Within HSE06, Gd substituting for In in delafossite copper indium oxide (1 of 7 replaced) is found to have a theoretical widest gap near the Fermi level of 1.950 eV, a theoretical gap between filled and empty levels of 1.950 eV, a net spin moment of the cell of 7 μB and a largest spin moment on one atom of 6.925 μB.

Within r2SCAN, Ge substituting for Pd in pyrite-type palladium diselenide (1 of 8 replaced) is found to have a density of states within about 0.4 eV of the Fermi level of 0.554 states/eV per atom.

Ag2GeK2Se4 in Fddd, No. 70 was studied in PET-OMAD-S (machine-learned potential), where its formation energy equals -0.60 eV per atom.

A (100) slab of Au2PdTi in Pmmn, No. 59 (slab thickness = 7.0 Å) was studied in r2SCAN, where its theoretical band gap equals 0.00 eV.

A (0001) slab of rhombohedral samarium oxyfluoride (slab thickness = 6.4 Å) was studied in SevenNet-l3i5 (machine-learned potential), where its surface energy equals 0.93 J/m².

Within sX-LDA, a (010) slab of PdPtSe2Te2 in P2_1/c, No. 14 (slab thickness = 6.5 Å) is found to have a theoretical smallest direct gap of 0.522 eV.

Within r2SCAN, P substituting for C in CHf2Sb in R-3m, No. 166 (1 of 7 replaced) is found to have a lattice constant a of 3.510 Å, a lattice constant c of 20.33 Å, a mean distance from the doped site to its 6 nearest neighbours of 2.530 Å and a change in volume per atom of 2.745 %.

NbNi3 in R-3m was studied in r2SCAN+rVV10, where its volume equals 12.0 Å³ per atom. Experiment gives NbNi3 (Pmmn) a volume of 12.32 Å³/atom (diffraction).

Within r2SCAN, a (11-20) slab of HgS3SeZn3 in R3m, No. 160 (slab thickness = 9.8 Å) is found to have a surface energy of 0.37 J/m².

Neutral antisite Pd on the As sublattice in As2BiPd7 in Fmmm, No. 69 (30-atom cell, chemical potentials of the pure elements) was studied in PET-OMat-S (machine-learned potential) (remark: doubtful), where its formation energy equals 1.58 eV.

Within MS1, the (10-10) surface of Na3Sr3Sb2Bi in P-62m (21.3 Å film) is found to have an electron affinity of 2.10 eV.

A film with its surfaces parallel to the (001) planes of BaMgS2 (roughly 9 angstroms thick, using the ordered phase's crystallographic axes, outermost barium atoms replaced by lead) was studied in PBEsol, where its electron affinity equals 3.84 eV.